Computed values

crystal  space group  experiment  functional  calculated bandgap energy [eV]
Au-Ag compound Au3Ag  Cmmm, orthorhombic  -  PBEsol+D3(BJ)  0.00
titanium selenide TiSe2  Pbca, orthorhombic  TiSe2 (1T, normal (undistorted) phase, P-3m1): band gap 0.08 eV (single crystal, ARPES)  DFT-r2SCAN  0.30